Simulation summary

Calculations on baddeleyite-type TiO2 with PET-OMat-S+D3(BJ) (machine-learned potential) yield an energy relative to the P42/nmc structure of -78.34 meV/atom.
With LDA, we obtain for Ti3SiC4 (P-43m, #215) a volume of 12.0 Å³ per atom.
With r2SCAN, we obtain for PdTe2 (Pa-3, #205) a longitudinal speed of sound in a polycrystal of 3.659 km/s, a transverse speed of sound in a polycrystal of 1.744 km/s and an elastic Debye temperature of 200.4 K. When PdTe2 (trigonal CdI2 type, P-3m1) is measured, the Debye temperature is 202 K (single crystal, calorimetric, thermal relaxation calorimetry).
Calculations on Na4SeSO8 (F222, #22) (-2.4% uniaxial strain along [100]) with r²SCAN+D3(BJ) yield an energy relative to the unstrained cell of 1.727 meV/atom and a uniaxial stress, positive in tension of -1.825 GPa.
Calculations on GeGa4Te7 (P-3m1, #164) with PBE+D3(BJ) yield a lattice constant a of 4.084 Å, a lattice constant c of 21.51 Å, a density of 6.654 g/cm³ and a mean distance to the nearest neighbour of 2.804 Å.
With revPBE, we obtain for AlNbO4 (P-4m2, #115) a calculated band gap of 2.08 eV.
With WC, we obtain for LaScCO (R3m, #160) a calculated band gap of 0.00 eV.
With PBEsol, we obtain for Pb2RuTaO6 (P4/mmm, #123) (+2% uniaxial strain along [001]) a calculated band gap of 0.00 eV.
With r²SCAN+rVV10, we obtain for FeNbS4 (P-6m2, #187) (spins ferromagnetic) (remark: doubtful: it includes the strain energy of another functional's geometry) a formation energy of -0.77 eV per atom.
With HSE06@PBE, we obtain for HfSi3O8 (C2, #5) a calculated smallest direct gap of 6.896 eV.
With PET-OMat-S (machine-learned potential), we obtain for GaAlSbBi (P3m1) (+1.5% biaxial strain in the (0001) plane, other dimensions held) a lowest optical phonon at the zone centre (negative if imaginary) of 36.19 cm⁻¹.
Calculations on ordered GaP0.6As0.4 (R3m, #160) with GFN1-xTB (tight binding) yield a volume of 23.0 Å³ per atom.